BiAsSe2Te [R3m, #160], with the lattice vectors of BiSbSe2Te; GLLB-SC; theoretical E_g: 0.80 eV
HfVO4 [P-421m, #113]; DFT-PBEsol; theoretical E_g: 0.00 eV
VW7N8 [P3m1, #156]; DFT-PBEsol; theoretical E_g: 0.00 eV
GaAl2As3 [P3m1, #156], +1.6% uniaxial strain parallel to [1-100]; HSE06@PBE; theoretical E_g: 1.75 eV
Ca2BiNbO6 [Amm2]; r2SCAN+rVV10; theoretical E_g: 3.27 eV
willemite-II trisilicon tetranitride, uniaxial strain ∥ [001]: +3%, transverse dimensions constant; HSE06@PBE; theoretical E_g: 5.37 eV [experiment: unstrained Si3N4 (amorphous): band gap = 5.0 eV (stoichiometric)]
Y2InGaO6 [R3]; HSE06@PBE; theoretical E_g: 4.50 eV
Mo2S3Se [R3m], -3% biaxial strain in the (0001) plane; DFT (LDA); theoretical E_g: 0.74 eV [experiment: Mo2S3Se (alloy, P63/mmc): optical gap = 1.79 eV (1 layer, photoluminescence)]
Ga3AlIn2N6 [P31m, #157]; DFT (LDA); theoretical E_g: 1.28 eV
SbB5N6 [R32, #155]; PBE+D3(BJ); theoretical E_g: 0.00 eV
Cs6CdZnBr10 [I-42m, #121]; HSE06@PBE; theoretical E_g: 4.42 eV
orthorhombic tridymite (SiO2) [C2221], -0.75% biaxial strain in the (001) plane; HSE06@PBE; theoretical E_g: 7.43 eV [experiment: unstrained SiO2 (quartz, P3121): band gap = 9.3 eV (single crystal, 298 K, indirect)]
BaSrMgWO6 [F-43m]; HSE06@PBE; theoretical E_g: 4.60 eV
In2AlAs3 [P3m1], on the lattice of In2AlSb3; DFT-PBEsol; theoretical E_g: 0.00 eV
Hf3ZrN4 [Cmmm, #65], pressurized to 1.5 GPa; PW91; theoretical E_g: 0.00 eV
HfVSiGe [Pmm2], +1.2% biaxial strain in the (001) plane; DFT-PBE; theoretical E_g: 0.00 eV
Hf3ZrO8 [Amm2, #38]; DFT-r2SCAN; theoretical E_g: 4.98 eV
molybdomenite (lead(II) selenite), biaxial ε_∥ = +0.8%, (001) plane; HSE06@PBE; theoretical E_g: 3.87 eV [experiment: unstrained PbSeO3 (P21/m): band gap = 3.17 eV]
WMoSe4 [P-6m2], +2.4% biaxial strain in the (0001) plane; r2SCANh; theoretical E_g: 1.20 eV [experiment: Mo0.5W0.5Se2 (monolayer, P63/mmc): optical gap = 1.63 eV (monolayer, 12 K, photoluminescence)]
PbGeSi14 [P-42m, #111], biaxial ε_∥ = -1%, (100) plane; DFT-PBE (remark: doubtful: the gap is so narrow that the bands may be crossed or inverted); theoretical E_g: 0.13 eV
Pb4S2SeTe [Pm], +2.25% biaxial strain in the (100) plane; DFT (LDA) (remark: doubtful: the gap is so narrow that the bands may be crossed or inverted); theoretical E_g: 0.04 eV
GeSb2Te4 [R3m]; rev-vdW-DF2; theoretical E_g: 0.22 eV
MoO2 (molybdenum(IV) oxide) [Fm-3m, #225], with the lattice vectors of RhO2; LAK; theoretical E_g: 1.55 eV
zinc-blende GaP [F-43m], +2.4% biaxial strain in the (001) plane, other dimensions held; PBEsol+D3; theoretical E_g: 1.10 eV [experiment: GaP (F-43m): band gap = 2.25 eV (p-type)]